First-principles data

Q: What does GGA-PBEsol give for Li2BaNb2O7 (I4/mmm)?
A: The theoretical E<sub>g</sub>^dir is 1.938 eV.

Q: What does HSE give for Sc<sub>3</sub>Cu<sub>3</sub>SeS<sub>5</sub> (No. 157)?
A: The theoretical E<sub>g</sub>^dir is 2.609 eV and the hole effective mass m<sub>h</sub>* harmonically averaged over directions is 0.780 m₀.

Q: What does HSE give for zirconium orthogermanate (No. 141)?
A: The theoretical E<sub>g</sub>^dir is 6.247 eV.

Q: What does rVV10 give for C<sub>4</sub>H<sub>5</sub>IN<sub>2</sub>O (No. 2) ((010) in-plane biaxial strain of -1.5%)?
A: The theoretical E<sub>g</sub>^dir is 3.332 eV.

Q: What does GW (G0W0@HSE06) give for NaLiCrO<sub>4</sub> (No. 82)?
A: The theoretical E<sub>g</sub>^dir is 6.798 eV.

Q: What does HSE06+D3(BJ) give for XeC<sub>2</sub>O<sub>4</sub>F<sub>2</sub> (No. 12) (-4.5% biaxial (100) strain at constant perpendicular cell length)?
A: The theoretical E<sub>g</sub>^dir is 5.467 eV and the average in-plane normal stress (+ tensile, − compressive) is -1.014 GPa.

Task: estimate the HSE result for Pb<sub>7</sub>SnS<sub>6</sub>Se<sub>2</sub> (No. 10) ((100) in-plane biaxial strain of +1.5%).
Answer: theoretical E<sub>g</sub>^dir 0.569 eV, strain energy per atom 3.898 meV atom⁻¹ and average in-plane normal stress (+ tensile, − compressive) 1.545 GPa

When unstrained PbS (rocksalt, Fm-3m) is measured, the smallest direct gap is 0.41 eV (300 K, direct).
Task: estimate the rev-vdW-DF2 result for lead monosulfide (No. 186) ((0001) in-plane biaxial strain of -2%).
Answer: theoretical E<sub>g</sub>^dir 0.352 eV

Task: estimate the DFT-LDA result for inverse spinel Mg2TiO4 (Imma) (+3% biaxial strain in the (010) plane).
Answer: theoretical E<sub>g</sub>^dir 2.293 eV

Q: What does r²SCAN give for K<sub>3</sub>Ag<sub>2</sub>AuAs<sub>2</sub> (No. 12)?
A: The theoretical E<sub>g</sub>^dir is 1.169 eV.

Task: estimate the DSH result for C<sub>4</sub>H<sub>4</sub>O<sub>2</sub> (No. 2).
Answer: theoretical E<sub>g</sub>^dir 7.736 eV

Task: estimate the HSE result for Au<sub>2</sub>HfSe<sub>3</sub> (No. 12).
Answer: theoretical E<sub>g</sub>^dir 1.321 eV

In the lab, unstrained BeTe (F-43m) shows a smallest direct gap of 4.2 eV.
Q: What does r²SCANh give for B3 beryllium telluride (+6.75% [110]/[001] shear strain)?
A: The theoretical E<sub>g</sub>^dir is 3.779 eV, the strain energy per atom is 17.05 meV atom⁻¹ and the shear stress τ is 3.585 GPa.

Q: What does HSE give for CsScH2P2O8 (P2_1/c) (+4.5% axial strain along [100] at fixed cross-section)?
A: The theoretical E<sub>g</sub>^dir is 6.801 eV.

Task: estimate the HLE16 result for C<sub>16</sub>H<sub>11</sub>N<sub>3</sub> (No. 2).
Answer: theoretical E<sub>g</sub>^dir 2.099 eV

As measured, LaNbO4 (C2/c) has an optical gap of 4.35 eV (from a fit that allows for excitons, at an unstated temperature, by diffuse reflectance, on a powder).
Q: What does HISS give for m-lanthanum orthoniobate?
A: The theoretical E<sub>g</sub>^dir is 6.285 eV and the hole effective mass m<sub>h</sub>* harmonically averaged over directions is 1.648 m₀.

Task: estimate the HSE result for Ca<sub>2</sub>MoO<sub>5</sub> (No. 5) ((001) in-plane biaxial strain of -0.75%).
Answer: theoretical E<sub>g</sub>^dir 4.581 eV, strain energy per atom 0.825 meV atom⁻¹ and average in-plane normal stress (+ tensile, − compressive) -0.930 GPa

Q: What does PBE0 give for Pb<sub>2</sub>Zn<sub>2</sub>Se<sub>3</sub>Te (No. 5)?
A: The theoretical E<sub>g</sub>^dir is 2.420 eV.

Q: What does evGW0@r²SCAN give for Mg<sub>3</sub>CdZnSeTe<sub>4</sub> (No. 8)?
A: The theoretical E<sub>g</sub>^dir is 2.797 eV.

Task: estimate the HSE result for Cs<sub>2</sub>SeS<sub>2</sub> (No. 36) (-3% uniaxial strain parallel to [001]).
Answer: theoretical E<sub>g</sub>^dir 2.248 eV and hole effective mass m<sub>h</sub>* harmonically averaged over directions 3.767 m₀

When unstrained CdS (greenockite, P63mc) is measured, the band gap is 2.4 eV.
Q: What does DD-r²SCANH give for wurtzite CdS (P63mc) (+1% uniaxial strain along [1-100])?
A: The theoretical E<sub>g</sub>^dir is 2.520 eV.

Task: estimate the DFT-LDA result for C<sub>10</sub>H<sub>6</sub>Te<sub>2</sub> (No. 2) ((001) in-plane biaxial strain of -3.6%).
Answer: theoretical E<sub>g</sub>^dir 2.067 eV

Q: What does vdW-DF-cx give for Al<sub>2</sub>Se<sub>3</sub>S<sub>2</sub> (No. 8) (-2% uniaxial strain parallel to [010])?
A: The theoretical E<sub>g</sub>^dir is 1.932 eV.

Q: What does SCAN+rVV10 give for TlYbS<sub>2</sub> (No. 194) (remark: 4f levels left out)?
A: The theoretical E<sub>g</sub>^dir is 2.627 eV.